crystal; space group; method; result; measured
ordered Mg0.4Zn0.2Cd0.4O; Cm; PBEsol; "crystal density 5.182 g/cm^3; mean nearest-neighbour distance 2.013 Å; a-axis lattice constant 11.23 Å; cell length b 3.344 Å; unit cell dimension c 8.265 Å; lattice angle β of the conventional cell 120.1 deg"; -
zinc-blende Si0.5Ge0.5; -; PBEsol; "crystal density 3.897 g/cm^3; mean nearest-neighbour distance 2.407 Å; mean Si–neighbor distance (4 nearest neighbors) 2.407 Å; mean Ge–neighbor distance (4 nearest neighbors) 2.407 Å"; -
Bi2Sb2Se3S3; Pm; PBE+D3(BJ); "crystal density 6.387 g/cm^3; mean nearest-neighbour distance 2.779 Å; a-axis lattice constant 6.962 Å; cell length b 4.013 Å; unit cell dimension c 9.546 Å; lattice angle β of the conventional cell 104.2 deg"; -
ordered ScGeSbTe1.5Se2.5; Pm; rev-vdW-DF2; "crystal density 5.571 g/cm^3; mean nearest-neighbour distance 2.739 Å; a-axis lattice constant 6.905 Å; cell length b 4.014 Å; unit cell dimension c 13.75 Å; lattice angle β of the conventional cell 100.8 deg"; -
ZnCdHg2S4; P-42m; PBE; "crystal density 5.905 g/cm^3; mean nearest-neighbour distance 2.454 Å; a-axis lattice constant 5.834 Å; unit cell dimension c 5.843 Å; mean Hg–neighbor distance (4 nearest neighbors) 2.592 Å; mean Zn–neighbor distance (4 nearest neighbors) 2.378 Å"; -
PtPd3Ge2Si2; Pm; PBE; "crystal density 9.334 g/cm^3; mean nearest-neighbour distance 2.475 Å; a-axis lattice constant 5.698 Å; cell length b 3.601 Å; unit cell dimension c 6.207 Å; lattice angle β of the conventional cell 90.25 deg"; -
SnCa2; P63/mmc; PBE; "crystal density 3.624 g/cm^3; mean nearest-neighbour distance 3.281 Å; a-axis lattice constant 5.410 Å; unit cell dimension c 7.189 Å; mean Ca–neighbor distance (11 nearest neighbors) 3.537 Å"; SnCa2 (Pnma): density 3.47 g/cm³ (single crystal, 273 K)
Ru3Rh; Imm2; PBE; "crystal density 12.20 g/cm^3; mean nearest-neighbour distance 2.653 Å; a-axis lattice constant 2.721 Å; cell length b 8.612 Å; unit cell dimension c 4.717 Å; mean Ru–neighbor distance (12 nearest neighbors) 2.693 Å"; -
SrSi2; P4332; PBE; "crystal density 3.386 g/cm^3; mean nearest-neighbour distance 2.689 Å; a-axis lattice constant 6.558 Å; mean Sr–neighbor distance (8 nearest neighbors) 3.295 Å"; density 3.35 g/cm³ (cubic), a = 6.515 Å (diffraction)
Co3Hf3Ge2Si; P-6; PBEsol; "crystal density 11.30 g/cm^3; mean nearest-neighbour distance 2.490 Å; a-axis lattice constant 6.262 Å; unit cell dimension c 3.832 Å; mean Hf–neighbor distance (15 nearest neighbors) 2.932 Å"; -
InGa2AlSbAs3; Cm; PBE; "crystal density 4.905 g/cm^3; mean nearest-neighbour distance 2.526 Å; a-axis lattice constant 14.02 Å; cell length b 4.219 Å; unit cell dimension c 7.296 Å; lattice angle β of the conventional cell 100.0 deg"; -
ordered CsPbCl1.5IBr0.5; Pmmm; PBEsol; "crystal density 4.564 g/cm^3; mean nearest-neighbour distance 3.132 Å; a-axis lattice constant 5.603 Å; cell length b 6.298 Å; unit cell dimension c 11.55 Å; mean Br–neighbor distance (2 nearest neighbors) 2.976 Å"; -
Au2ZnCd; P2/m; PBEsol; "crystal density 13.95 g/cm^3; mean nearest-neighbour distance 2.831 Å; mean Cd–neighbor distance (12 nearest neighbors) 2.891 Å; mean Zn–neighbor distance (12 nearest neighbors) 2.891 Å"; -
SnO2; P6222; PBEsol; "crystal density 3.680 g/cm^3; mean nearest-neighbour distance 1.934 Å; a-axis lattice constant 5.980 Å; unit cell dimension c 6.588 Å; mean Sn–neighbor distance (4 nearest neighbors) 1.934 Å"; SnO2 (phase not stated): density 6950 kg/m³ (tetragonal)
CdMg2K3F9; P-3m1; r2SCAN; "crystal density 3.595 g/cm^3; mean nearest-neighbour distance 2.172 Å; a-axis lattice constant 5.789 Å; unit cell dimension c 7.150 Å; mean Mg–neighbor distance (6 nearest neighbors) 1.980 Å; mean Cd–neighbor distance (6 nearest neighbors) 2.200 Å"; -
B4SbP3; P-43m; PBE; "crystal density 4.045 g/cm^3; mean nearest-neighbour distance 2.030 Å; a-axis lattice constant 4.731 Å; mean P–neighbor distance (4 nearest neighbors) 2.008 Å; mean Sb–neighbor distance (4 nearest neighbors) 2.183 Å"; -